First-principles data

[PBEsol] Be₄CdS₄Se (space group R3m): cell volume per atom = 16.4 Å³ per atom
[LDA] CoRuSc₂ (space group Fm-3m): cell volume per atom = 14.7 Å³ per atom
[r2SCAN] In₂B₂AsSb₃ (space group Pmm2): cell volume per atom = 24.5 Å³ per atom
[HSE06] NiPtCo₂Cu₂ (space group P4/mmm) (remark: doubtful): cell volume per atom = 13.0 Å³ per atom
[r2SCAN] Sc2GaN3 (space group P-3m1): cell volume per atom = 10.8 Å³ per atom
[PBEsol] ordered InP₀.₅As₀.₅ (space group P2₁/m): cell volume per atom = 27.0 Å³ per atom
[r2SCAN] Pt₅W (space group P-62m): cell volume per atom = 15.3 Å³ per atom
[HSE12] PbSnIn₈ (space group C2/m): cell volume per atom = 27.1 Å³ per atom
[r2SCAN] ordered SrBr₁.₇₅Cl₀.₂₅ (space group Pm): cell volume per atom = 34.7 Å³ per atom
[PET-OMat-S (machine-learned potential)] PbSn3S4 (space group Cmmm): cell volume per atom = 25.5 Å³ per atom
[r2SCAN] LuSi₂NbO₈ (space group I-4m2): cell volume per atom = 10.8 Å³ per atom
[r2SCAN] PbGe₈Si₃ (space group P3m1), under 2 GPa pressure: cell volume per atom = 22.7 Å³ per atom
[HSE06] K₃Rb₃TeS₂Se₃ (space group R3), -0.75% uniaxial strain parallel to [1-100]: cell volume per atom = 37.6 Å³ per atom
[LDA] Y3InS6 (space group R3): cell volume per atom = 23.2 Å³ per atom
[HSE06] ZnCoHf₂Ge₂ (space group P3m1): cell volume per atom = 16.0 Å³ per atom
[PET-MAD-S 1.6 (machine-learned potential)] NiAs-type TiS, -3.6% uniaxial strain parallel to [1-100]: cell volume per atom = 14.6 Å³ per atom; vs measured: unstrained TiS (P63/mmc): volume 15.18 Å³/atom (diffraction)
[r2SCAN] CuIr₂Ta (space group P4/mmm): cell volume per atom = 14.3 Å³ per atom
[LDA] SnPb₃MgS₅ (space group R3m), -2.4% uniaxial strain parallel to [0001]: cell volume per atom = 22.7 Å³ per atom
[MACE-MPA-0 (machine-learned potential)] SnAu₂Ag₃ (space group C2): cell volume per atom = 18.9 Å³ per atom
[MS0] MnP-type PdSi, -3.6% uniaxial strain parallel to [001]: cell volume per atom = 14.4 Å³ per atom; vs measured: unstrained PdSi (Pnma): volume 14.51 Å³/atom (diffraction)
[SCAN+rVV10] HP1-SiS₂ (space group P2₁/c): cell volume per atom = 22.9 Å³ per atom; vs measured: SiS2 (I-42d): volume 21.34 Å³/atom (diffraction)
[PET-OMat-S (machine-learned potential)] B₅N₃PAs (space group Imm2): cell volume per atom = 8.4 Å³ per atom
[GFN1-xTB (tight binding)] SnSi7C2Ge6 (space group Imm2): cell volume per atom = 20.1 Å³ per atom
[HSE06] CdFeRhSc (space group F-43m): cell volume per atom = 16.8 Å³ per atom
[r2SCAN] RbIBr₂ (space group P6₃/mmc): cell volume per atom = 54.8 Å³ per atom
[PET-OMat-S+D3(BJ) (machine-learned potential)] Sn2PtS4Se2 (space group C2/m): cell volume per atom = 22.0 Å³ per atom
[r2SCAN] GaTi₂C (space group R3m): cell volume per atom = 13.6 Å³ per atom
[LDA] MgBaTe₂ (space group P4/mmm): cell volume per atom = 34.4 Å³ per atom
[r2SCAN] Hf2TaInC (space group P4/mmm): cell volume per atom = 17.6 Å³ per atom
[N12] ordered In₃Se₀.₅S₁.₅ (space group Pm): cell volume per atom = 24.8 Å³ per atom
[HSE06] PbGe₄C (space group I-4m2), under 3 GPa pressure: cell volume per atom = 20.5 Å³ per atom
[WC] Ba5SnS6 (space group C2/m): cell volume per atom = 30.8 Å³ per atom